Calculated properties

CePbCuO4 (I4mm); GGA-PBEsol; volume: 14.1 Å³/atom
V4MoCAs4 (P3m1); GGA-PBEsol; volume: 13.6 Å³/atom
chalcopyrite CuInSe2, -2% [001] uniaxial strain; GGA-PBE; volume: 25.3 Å³/atom; vs measured: unstrained CuInSe2 (I-42d): volume 24.29 Å³/atom (diffraction)
NiSnSb2 (R3m); PET-OMat-S (machine-learned potential); volume: 28.8 Å³/atom
Hf2Ti6CN3 (C2/m), -4.5% [100] uniaxial strain; r²SCAN; volume: 13.1 Å³/atom
KLaC2O6 (Cm); AM05; volume: 13.6 Å³/atom
InAl2N3 (Immm); LDA; volume: 9.6 Å³/atom
WSeS (P-3m1); PET-OMat-S+D3(BJ) (machine-learned potential); volume: 18.8 Å³/atom